[PET-MAD-S 1.6 (machine-learned potential)] IrRh₃ in I4/mmm, No. 139: atomic volume = 14 A^3/atom
[HSE06 hybrid DFT] Hf₃CoNi₂Al₃ in P6̄2m, No. 189: atomic volume = 15 A^3/atom
[DFT (PBEsol)] LaAu₂In in P6₃/mmc, No. 194: atomic volume = 23 A^3/atom
[r2SCAN+rVV10] Ir4AlIn2Sn3 in P2/m: atomic volume = 19 A^3/atom
[DFT (PBEsol)] Hf₃Al₂ in P4₂/mnm, No. 136: atomic volume = 19 A^3/atom
[DFT (PBEsol)] V₂Mo₁₃ in P1̄, No. 2: atomic volume = 15 A^3/atom
[DFT-LDA] YPb₃ in Pm3̄m, No. 221: atomic volume = 27 A^3/atom; vs expt.: volume = 27.89 Å³/atom (diffraction)
[r2SCAN meta-GGA] Sc₃InBi₂O₄ in Amm2, No. 38: atomic volume = 18 A^3/atom
[MS0] NaZnCdInS₄ in Cm, No. 8: atomic volume = 24 A^3/atom
[r2SCAN meta-GGA] Ba2LaAu in P4mm: atomic volume = 43 A^3/atom
[HSEsol] LaFeCoB2 in I-4m2: atomic volume = 13 A^3/atom
[SevenNet-0 (machine-learned potential)] LaAgGa₂Al in I4̄m2, No. 119: atomic volume = 21 A^3/atom
[DFT (PBEsol)] LiCu2Si in Fm-3m: atomic volume = 11 A^3/atom; vs expt.: volume = 12.04 Å³/atom (diffraction)
[r2SCAN meta-GGA] cadmium metagermanate in C2/c, No. 15: atomic volume = 13 A^3/atom; vs expt.: volume = 13.41 Å³/atom (diffraction)
[DFT (PBEsol)] cubic antiperovskite Ba₃SnO: atomic volume = 32 A^3/atom; vs expt.: volume = 32.34 Å³/atom (diffraction)
[MACE-MPA-0 (machine-learned potential)] Pd₆In₂SnSb in Pmm2, No. 25: atomic volume = 20 A^3/atom
[r2SCAN meta-GGA] Ag₂AuIn₂Sb₂ in P1̄, No. 2: atomic volume = 24 A^3/atom
[DFT (PBEsol)] PdSn₂ in Fm3̄m, No. 225: atomic volume = 22 A^3/atom; vs expt.: PdSn2 (I41/acd): volume = 21.37 Å³/atom (diffraction)
[DFT (PBEsol)] GaBN2 in P3m1: atomic volume = 9 A^3/atom
[MACE-MPA-0 (machine-learned potential)] magnesium germanium phosphide in Fdd2, No. 43: atomic volume = 22 A^3/atom
[DFT (PBEsol)] Pd₂ZnSi₂ in C2/m, No. 12: atomic volume = 16 A^3/atom
[HSE06 hybrid DFT] LiIn₂BiSe₂ in I4̄m2, No. 119: atomic volume = 30 A^3/atom
[DFT (PBEsol)] KTlTe₂ in I4/mcm, No. 140: atomic volume = 34 A^3/atom
[PET-OMat-S (machine-learned potential)] YIr₃Al₂ in P6/mmm, No. 191: atomic volume = 17 A^3/atom